In the lab, bulk O5Ta2 (Amm2) shows a band gap of 4.0 eV (powder, diffuse reflectance). With HSE03, we obtain for the (010) surface of O₅Ta₂ in Cmmm, #65 (19.5 Å thick film) a theoretical Eg (direct) of 3.166 eV.

With HSE06@PBE, we obtain for GaIn₅S₂Se₄ in Cm, #8 a theoretical Eg (direct) of 1.185 eV.

Calculations on the (100) surface of TiPtSiGe in Pmn21 (3.7 Å film) with DFT-PBE (remark: doubtful: the gap is so narrow that the bands may be crossed or inverted) yield a theoretical Eg (direct) of 0.132 eV.

Calculations on an ultrathin sheet of Br₂GeI₂Sn in P2/m, #10 (3-layer-thick film) with DFT (LDA) yield a theoretical Eg (direct) of 1.759 eV.

With DFT-PBE, we obtain for the (112̄0) surface of Al₂As₃In in P3m1, #156 (8.2 Å thick film) a theoretical Eg (direct) of 1.426 eV.

With DFT-PBEsol, we obtain for a film, in (001) orientation, of ClIn (≈9 Å thick, In → Au substitution at the outermost In sites) a theoretical Eg (direct) of 2.999 eV.

With DFT (LDA), we obtain for the (110) surface of FH₃Na₄ in P4/mmm, #123 (9.6 Å thick film) a theoretical Eg (direct) of 3.510 eV.

With hybrid DFT (HSE06), we obtain for a (110) film of TiSnS4 (about 8 Å thick (on the ordered crystal's own axes)) a theoretical Eg (direct) of 1.431 eV.

Calculations on the (110) surface of CaClPSr in P4/mmm, #123 (6.1 Å thick film) with DFT-PBE yield a theoretical Eg (direct) of 1.214 eV.

Experimentally, BN (hexagonal (layered), P63/mmc) has a smallest direct gap of 6.42 eV (film, 300 K, photocurrent excitation spectroscopy). Calculations on an ultrathin sheet of BN in P6̄m2, #187 (4-layer-thick film) with PBE0@PBE yield a theoretical Eg (direct) of 6.550 eV.

Experimentally, bulk AlSb (F-43m) has a smallest direct gap of 2.22 eV. With HSE06@PBE, we obtain for the (110) surface of AlSb in F4̄3m, #216 (17.6 Å thick film) a theoretical Eg (direct) of 1.829 eV.

When bulk CdTe (cubic, F-43m) is measured, the band gap is 1.45 eV. Calculations on the (110) surface of zinc-blende CdTe in F-43m (6.9 Å film) with DFT-PBEsol yield a theoretical Eg (direct) of 1.515 eV.

Calculations on the (112̄0) surface of AlO₃Y in P3m1, #156 (9.9 Å thick film) with DFT (LDA) yield a theoretical Eg (direct) of 2.859 eV.

When bulk BiSbSe2Te (tetradymite solid solution, R-3m) is measured, the band gap is 0.3 eV (77 K, scanning tunneling spectroscopy). Calculations on an ultrathin sheet of BiSbSe₂Te in R3m, #160 (2-layer-thick film) with SCAN yield a theoretical Eg (direct) of 0.668 eV.

Calculations on HfO₄Ti in Pmn2₁, #31 with hybrid DFT (HSE06) yield a theoretical Eg (direct) of 5.130 eV.

Calculations on the (100) surface of AlAs₃Ga₂ in Imm2, #44 (4.1 Å thick film) with DFT-PBE yield a theoretical Eg (direct) of 1.804 eV.

Calculations on YScN2 in P4/mmm with HSE03 yield a theoretical Eg (direct) of 0.814 eV.

Calculations on the (001) surface of N₃Sc₂Y in Cmcm, #63 (7.0 Å thick film) with DFT (r2SCAN) yield a theoretical Eg (direct) of 0.764 eV.

Calculations on HfSeS in Cm with DFT (LDA) yield a theoretical Eg (direct) of 1.266 eV.

In experiments on WS2 (P63/mmc), the smallest direct gap is 1.97 eV (roughly, as the A exciton's energy, at an unstated temperature, by spectroscopic ellipsometry, on exfoliated multilayer flakes). With HSE06@PBE, we obtain for a sheet of 2H-WS2 in P63/mmc (2 layers) a theoretical Eg (direct) of 2.378 eV.

Measurements on bulk InSe2Tl (TlSe type, I4/mcm) find a smallest direct gap of 1.36 eV (single crystal, forbidden direct transition fit, optical absorption). Calculations on the (101) surface of tetragonal InSe₂Tl in I4/mcm, #140 (7.8 Å thick film) with HSE06@PBE yield a theoretical Eg (direct) of 2.196 eV.

With hybrid DFT (HSE06), we obtain for the (112̄0) surface of CuPt-ordered AsIn₂P in R3m, #160 (8.4 Å thick film) a theoretical Eg (direct) of 1.776 eV.

With HSE06@PBE, we obtain for an ultrathin sheet of BiSb₃SeTe₅ in Cm, #8 (1L nanosheet) a theoretical Eg (direct) of 1.328 eV.

Calculations on an ultrathin sheet of BrIPb in P3m1, #156 (2-layer-thick film) with DFT (LDA) yield a theoretical Eg (direct) of 2.341 eV.